Computed values

At the SevenNet-l3i5 (machine-learned potential) level, A15 V₃Sn [Pm-3n] shows a volume of 15.3 Å³ per atom. Experiment gives it a volume of 15.44 Å³/atom (diffraction).
At the r2SCAN+D3(BJ) level, Be on the Zn site (Be_Zn) in chalcopyrite ZnSnAs₂ [I-42d] (1/8 substitution) shows a substitution energy of 0.13 eV.